DFT results

| formula | symmetry | case | theory | remark | result | lab value |
|---|---|---|---|---|---|---|
| orthorhombic Cu2ZnPbS4 | No. 31 | - | PBEsol | - | density 5.426 g/cm³; mean distance to the nearest neighbour 2.316 Å; lattice constant a 7.693 Å; lattice constant b 6.633 Å; lattice constant c 6.333 Å; mean distance from the Pb site to its 4 nearest neighbours 2.601 Å | - |
| monoclinic SiGeN2O | No. 9 | uniaxial strain ε = +1% along [100] | PBE | - | lattice constant a 9.304 Å; lattice constant b 5.668 Å; lattice constant c 5.024 Å; density 3.629 g/cm³; mean distance to the nearest neighbour 1.710 Å; shortest distance from Ge to its first shell of neighbours 1.785 Å | - |
| monoclinic Al2ScInN4 | No. 10 | - | SCAN | - | volume 10.1 Å³ per atom | - |
| W5Ge4Si6 | Cm | -2% biaxial strain in the (001) plane | PBEsol | doubtful | energy relative to the unstrained cell 18.99 meV/atom | - |
| cubic WS2 | No. 205 | external pressure of 3 GPa | GFN1-xTB (tight binding) | - | volume 17.0 Å³ per atom | WS2 (R3m) at ambient pressure: volume 17.74 Å³/atom (diffraction) |
| rhombohedral AlH3 | No. 167 | -0.8% (0001) biaxial strain | PBE | without LO-TO splitting | highest zone-center phonon frequency 1979 cm⁻¹ | - |
| TiVO4 | Pc | +1.5% biaxial strain in the (010) plane | PBEsol | - | net magnetic moment 0.17 μB per atom | - |
| orthorhombic KNaTaNbO6 | No. 47 | -2.4% (100) biaxial strain | HSE06@PBE | - | computed band gap 3.79 eV | - |
| cubic Mg2VO4 | No. 227 | AFM, alternating (001) planes | PBEsol | doubtful: the average over energy may be far from the value at the Fermi level itself, and can even change the other way | density of states within about 0.4 eV of the Fermi level 0.383 states/eV per atom | - |
| monoclinic TaNb2N3 | No. 12 | - | WC | doubtful: it includes the strain energy of another functional's geometry | formation energy -1.14 eV per atom | - |
| cubic ordered Ge0.125Sn0.875 | No. 215 | - | rSCAN | doubtful: it includes the strain energy of another functional's geometry | formation energy 0.02 eV per atom | - |
| tetragonal Bi2NiAlO6 | No. 123 | - | PBE | - | net magnetic moment 0.02 μB per atom | - |